First-principles data

| Compound | Space group | System | Method | Remark | Result | experimental value |
|---|---|---|---|---|---|---|
| AlGa4InP4Sb2 | P1 | - | PBEsol | doubtful: it relaxed to a cell whose proportions differ from the given one's by over 8% | average ε∞ 12.57; n∞ (orientational average) 3.545 | - |
| rock salt PbTe | Fm-3m | +1.5% uniaxial strain along [110] | PBEsol | doubtful | average ε∞ 30.07; n∞ (orientational average) 5.484 | unstrained PbTe (Fm-3m): electronic permittivity 32.8 (low temperature), refractive index 5.64 |
| K4Sb2Zn | R-3m | - | r2SCAN+D3(BJ) | - | average ε∞ 4.689; n∞ (orientational average) 2.165 | - |
| BeZn3S4 | P-43m | +0.8% uniaxial strain along [001] | N12 | - | average ε∞ 5.340; n∞ (orientational average) 2.311; refractive index difference ne − no 0.009 | - |
| Ba3Se2Sr3Te4 | C2 | - | r2SCAN+D3(BJ) | - | average ε∞ 5.143; n∞ (orientational average) 2.268 | - |
| InLi2SScSe4Zn | Cm | - | PBEsol | - | average ε∞ 5.932; n∞ (orientational average) 2.436 | - |
| NbO4Sc | C2/c | - | PBEsol | - | average ε∞ 5.691; n∞ (orientational average) 2.386 | - |
| BaN2Sn | I-42d | - | PBEsol+D3(BJ)-ATM | - | average ε∞ 7.025; n∞ (orientational average) 2.650 | - |
| I3PbRb | I4/mcm | - | PBEsol | - | average ε∞ 5.699; n∞ (orientational average) 2.387 | I3PbRb (Pnma): electronic permittivity 4.82 (film, refractive index from interference) |
| CdV2O6 | C2/m | on the lattice of ZnV2O6 | PBEsol | - | average ε∞ 4.899; n∞ (orientational average) 2.213 | - |
| tetragonal O3SnTi | - | - | r2SCAN | - | average ε∞ 6.124; n∞ (orientational average) 2.475 | - |
| Ba2AuO2I | R-3m | - | r2SCAN+D4 | - | average ε∞ 3.813; n∞ (orientational average) 1.953; refractive index difference ne − no 0.045 | - |
| Mg2GeO4 | Fd-3m | - | r2SCAN+D3(BJ)-ATM | - | average ε∞ 3.162; n∞ (orientational average) 1.778; refractive index difference ne − no 0.000 | refractive index 1.768 (spinel, at 589 nm) |
| CsHgRbTe | I-4m2 | - | r2SCAN+D3(BJ)-ATM | - | average ε∞ 5.467; n∞ (orientational average) 2.338; refractive index difference ne − no 0.000 | - |
| Al5AsPSb3 | Imm2 | at 1 GPa | PBEsol | doubtful | average ε∞ 10.89; n∞ (orientational average) 3.300 | - |
| IrNaSe2 | P-3m1 | - | PBEsol | doubtful | average ε∞ 12.60; n∞ (orientational average) 3.550 | - |
| ZrSnO4 | P212121 | - | r2SCAN | - | average ε∞ 4.901; n∞ (orientational average) 2.214 | - |
| In2Si2O7 | Fd-3m | - | HLE16 | - | average ε∞ 3.623; n∞ (orientational average) 1.903; refractive index difference ne − no 0.000 | - |
| AuCs5O2Te | P4/mmm | - | PBEsol | doubtful | average ε∞ 3.829; n∞ (orientational average) 1.957 | - |
| In3NbS4 | I-43m | - | r2SCAN | - | average ε∞ 8.222; n∞ (orientational average) 2.868; refractive index difference ne − no 0.000 | - |
| In2P2S2Te3Se3 | P1 | - | PBEsol | doubtful | average ε∞ 9.900; n∞ (orientational average) 3.146 | - |
| Cu2LaLuO2Se2 | P4mm | -2.4% uniaxial strain along [100] | PBEsol | doubtful | average ε∞ 8.584; n∞ (orientational average) 2.930 | - |
| AuCs2P | Cmcm | - | r2SCAN | doubtful | average ε∞ 6.297; n∞ (orientational average) 2.510 | - |
| wolframite-type O4WZn | - | +1.2% uniaxial strain along [001] | r2SCAN+D3(BJ) | - | average ε∞ 4.913; n∞ (orientational average) 2.216 | unstrained O4WZn (P2/c): refractive index 2.19 (single crystal, at 633 nm) |